Sr2Au4AgZn3 (C222), Co substituting for Zn (5-fold site), 1 in 9
functional: r2SCAN+rVV10
electronic density of states near the Fermi level (within about 0.4 eV): 0.389 states/eV per atom
spin polarisation near the Fermi level: -3.54 %
net μ_spin per cell: 1.926 Bohr magnetons
largest local magnetic moment (spin contribution): 1.989 Bohr magnetons

RbEuS2 (#166)
functional: TM
electronic density of states near the Fermi level (within about 0.2 eV): 0.895 states/eV per atom
mean magnitude of the group velocity on the Fermi surface: 1.329 10⁵ m/s
spin polarisation near the Fermi level: 99.99 %
largest local magnetic moment (spin contribution): 6.112 Bohr magnetons

Tl4ZrSe4 (C2/m), sheet, 1 layer
functional: vdW-DF
VBM depth below vacuum: 4.56 eV

ScHfZnIn (#99), (110)-oriented surface, 6.7-Å-thick slab
functional: optB88-vdW
WF: 3.53 eV

RhPt4 (R-3m), (10-11) surface, 9.5 Å film
functional: DFT (r2SCAN)
WF: 5.50 eV

In3PAs2 (#44), (100)-oriented surface, 8.5-Å-thick slab
functional: hybrid DFT (HSE06)
calculated bandgap: 1.67 eV
measured: bulk In3PAs2 (alloy, F-43m): band gap = 0.7 eV (0 K, transmission edge and photoluminescence)

CoPbO6At (#149), (11-20)-oriented surface, 7.8-Å-thick slab
functional: DFT-PBEsol
remark: doubtful: the cell isn't fully relaxed
net magnetic moment μ: 0.15 μ_B/atom

TiPd (#123), (110)-oriented surface, 3.9-Å-thick slab
functional: r2SCAN+rVV10
calculated bandgap: 0.00 eV

ordered HgSe0.5Te0.5 (#156), Br(Te) (site 1 of 3), 1 out of 9
functional: PET-OMAD-S+D3(BJ) (machine-learned potential)
energy of substitution: -0.77 eV

Sc4Bi2O (I4/mmm)
functional: hybrid DFT (HSE06)
electronic density of states near the Fermi level (within about 0.2 eV): 0.533 states/eV per atom

Ni, Cr(Ni), 1 out of 27
functional: DFT (r2SCAN)
remark: doubtful
net μ_spin per cell: 20.91 Bohr magnetons

ErFe2Si2 (#139)
functional: HISS
net magnetic moment μ: 1.03 μ_B/atom

VRh5 (#65), (010)-oriented surface, 16.9-Å-thick slab
functional: DFT (r2SCAN)
electronic density of states near the Fermi level (within about 0.2 eV): 0.879 states/eV per atom

HfZr2N3 (P-6m2), neutral Zr-on-Hf antisite, 48-atom cell
functional: DFT (r2SCAN)
electronic density of states near the Fermi level (within about 0.4 eV): 0.237 states/eV per atom

Zr2NiAsP (#194)
functional: r2SCAN+rVV10
V/N: 16.6 Å3/atom

Sc3PdPt2Sn3 (P-62m)
functional: MS2
remark: doubtful: the cell and its end members may not have kept one structure
formation energy referenced to the P-62m phases of ScPtSn and ScPdSn: -6.962 meV atom⁻¹